Al2AsSb (P3m1), -1% biaxial strain in the (0001) plane by WC -> calculated energy band gap 0.43 eV
TiSiO₄ (#30) by PBE0 -> calculated energy band gap 4.63 eV
SrPbTi2O6 (Pmm2) by PBEsol0 -> calculated energy band gap 4.01 eV; vs experiment: Pb0.5Sr0.5TiO3 (alloy): optical gap = 3.55 eV (film)
Ge₅Si₃ (#156), uniaxial [11-20] strain of -0.8% by PBEsol0 -> calculated energy band gap 1.32 eV
MgZnO₂ (#59), +2% biaxial strain parallel to (010), zero out-of-plane strain by PBE+D3(BJ) -> calculated energy band gap 2.17 eV; vs experiment: Mg0.5Zn0.5O (alloy): band gap = 4.5 eV (film, metastable solid solution)
CsLaS2 (R-3m), +4.5% shear strain between [0001] and [1-100] by PBE -> calculated energy band gap 2.49 eV
GeSe (#194) by revTPSS -> calculated energy band gap 0.00 eV; vs experiment: GeSe (Pnma): band gap = 1.13 eV (single crystal, room-temperature absorption)
InGa₂As₂P (#156), in the unit cell of InAl₂As₂P by PBEsol -> calculated energy band gap 0.00 eV
InS (P63/mmc) by HSE06@PBE -> calculated energy band gap 1.52 eV; vs experiment: InS (orthorhombic, Pnnm): band gap = 1.9 eV
Zn₂SeTe (#156), [1-100], [0001] shear strain component = +4.5% by PBE -> calculated energy band gap 0.54 eV; vs experiment: unstrained ZnSe0.5Te0.5 (alloy, F-43m): band gap = 2.3 eV
zinc-blende HfC (F-43m) by HSE06@PBE (remark: doubtful: the step to a band edge, which was taken from another method's bands, may not hold here) -> calculated energy band gap 0.92 eV
Sc4GaN5 (C2/m), +1% biaxial strain in the (100) plane by LDA -> calculated energy band gap 0.32 eV